First-principles data

Compound, Symmetry, Case, Functional, K_0 [GPa], experiment
ordered K0.75Na0.25H, Pm-3m, -, DFT-PBEsol, 16, -
fcc H2V, -, -, DFT-PBEsol, 191, -
AlAs3In2, I-4m2, -, DFT-PBEsol, 61, -
rock-salt CaO, -, at 4 GPa, DFT-PBEsol, 133, "CaO (Fm-3m) at ambient pressure: bulk modulus = 105.9 GPa (polycrystal, 298 K, adiabatic)"
Pd2Si2Y, I4/mmm, -, PET-OMAD-S (machine-learned potential), 134, -
HfNiRuSi2, I-4m2, -, DFT-PBEsol, 204, -
rock-salt NbC, Fm-3m, -, DFT-PBEsol, 322, bulk modulus = 296 GPa
rock-salt BrRb, Fm-3m, at 3 GPa, DFT-PBEsol, 28, "BrRb (rocksalt, Fm-3m) at ambient pressure: bulk modulus = 13 GPa (293 K)"
ordered Sc0.5Ga0.5N, R-3m, +2% biaxial strain in the (0001) plane, DFT-PBEsol, 191, -
AlMo3Ru2, P4/mmm, -, DFT-PBEsol, 245, -
V, Im-3m, -, DFT (LDA), 211, "bulk modulus = 155.57 GPa (cubic, 298 K)"
BiNiSe, P213, -, DFT-PBEsol, 99, -
ordered In0.5Ga0.5N, R3m, +1.5% uniaxial strain along [0001], DFT-PBEsol, 149, -
C2MoNbTa, R3m, -, DFT-r2SCAN, 285, -
half-Heusler NiSnTi, -, -, DFT-PBEsol, 138, bulk modulus = 124.9 GPa
alpha-MoB2, P6/mmm, -, DFT-r2SCAN, 313, "bulk modulus = 317 GPa (powder, synchrotron XRD in a diamond anvil cell to 32.1 GPa)"